DFT results

Crystal; Symmetry; System; Functional; Remark; Result; lab value
Co₃Fe₅Pt₈; Pm, monoclinic; Va(Pt)⁰ defect (site 6 of 8), 32-atom cell; DFT-PBEsol; -; "mean outward shift of the defect site's first shell of neighbours -0.068 Å; largest shift of a host atom 0.095 Å"; -
PdPt₂Ti₂; P4/mbm, tetragonal; Va(Pd)⁰ defect, 30-atom cell; r²SCAN+SOC; -; density of states within about 0.4 eV of the Fermi level 0.663 states/eV per atom; -
La₂MgY; C2/m, monoclinic; -; DFT-HSE06; -; density of states within about 0.4 eV of the Fermi level 1.018 states/eV per atom; -
Ge₅SiSn₂; Pmm2, orthorhombic; Si(Ge)⁰ defect (site 3 of 5), 32-atom cell, from the pure elements; PET-OMat-S (machine-learned potential); -; defect formation energy 0.15 eV; -
SrMgZn2F8; Cmmm; (100) surface, 10.1 Å film; DFT-PBEsol; -; electron affinity 4.64 eV; -
H-phase AlNTi₂; -; Se(N) defect, 1 in 8; BEEF-vdW; doubtful: it includes the strain energy of another functional's geometry; substitution energy 4.74 eV; -
Ge₂Sn₃; Imma, orthorhombic; -; GFN1-xTB (tight binding); -; "transverse speed of sound in a polycrystal 1.776 km/s; elastic Debye temperature 193.0 K"; -
Sc4Ru2ZnGa; R-3m; (11-20) surface, 9.1 Å film; DFT-PBEsol; -; surface energy 1.56 J/m²; -
LiS₂Sn(10-10); R-3m, rhombohedral; 8.7 Å film; DFT-PBEsol; -; surface energy 0.46 J/m²; -
MnRh₂Ti; P4/mmm, tetragonal; Ni(Mn) defect, 1 in 8; DFT-r2SCAN; -; "lattice constant a 3.092 Å; lattice constant c 6.000 Å; mean distance from the doped site to its 14 nearest neighbours 2.822 Å; change in volume per atom -0.861 %"; -
In₂Pt₉W; P4/mmm, tetragonal; Pd(Pt) defect (site 3 of 4), 1 in 18; DFT-r2SCAN; -; "lattice constant a 3.982 Å; lattice constant c 12.02 Å; mean distance from the doped site to its 12 nearest neighbours 2.855 Å; change in volume per atom -0.064 %"; -
Au₄Pd₃Y(100); I4/mmm, tetragonal; 6.1 Å film; HSE12; -; computed band gap 0.00 eV; -
DyNi2Si2; I4/mmm; (100) surface, 5.9 Å film; DFT-PBEsol; -; "mean distance to the nearest neighbour 2.370 Å; distance between the film's outermost nuclei 4.126 Å; shortest distance between two atoms 2.186 Å"; -
orthorhombic ruthenium diboride(110); -; 9.7 Å film; DFT-HSE06; -; computed band gap 0.00 eV; bulk RuB2 (orthorhombic layered, puckered boron honeycomb, Pmmn): band gap 0 eV (metallic, no gap)
PtSiZr(10-10); P-62m, hexagonal; 15.1 Å film; DFT-HSE06; -; computed band gap 0.00 eV; -
BaIr; Pnma, orthorhombic; -; optB88-vdW; doubtful: it includes the strain energy of another functional's geometry; energy of formation -0.25 eV per atom; -
gamma2-Al₈Mn₅; -; Ag(Mn) defect (next to 6 Al and 6 Mn), 1 in 10; DFT-PBEsol; doubtful; substitution energy 1.32 eV; -
As₂Cs₂In₂O(010); C2/m, monoclinic; 6.5 Å film; AM05; doubtful: it includes the strain energy of another functional's geometry; surface energy 0.45 J/m²; -
In3AsS3; Cm; (010) surface, 10.1 Å film; rMS-RPBEl; doubtful: it includes the strain energy of another functional's geometry; surface energy 0.27 J/m²; -
La9ScSn2; P4/mmm; -; DFT-HSE06; -; density of states within about 0.4 eV of the Fermi level 0.992 states/eV per atom; -
NbS₂Se₂W; Cm, monoclinic; As(S) defect (site 3 of 4), 1 in 8; DFT-r2SCAN; -; density of states within about 0.4 eV of the Fermi level 0.424 states/eV per atom; -
AgO₂Sr; C2/m, monoclinic; Pt(Ag) defect (10-fold site), 1 in 6; optB88-vdW; -; "net spin moment of the cell 0.998 μB; largest spin moment on one atom 0.456 μB"; -
AgNiTe₂; R-3m, rhombohedral; Pb(Ag) defect, 1 in 7; SOGGA; doubtful; substitution energy 0.08 eV; -
Br₆CsMnSc(11-20); P312, trigonal; 10.2 Å film; DFT-HSE06; -; surface energy 0.14 J/m²; -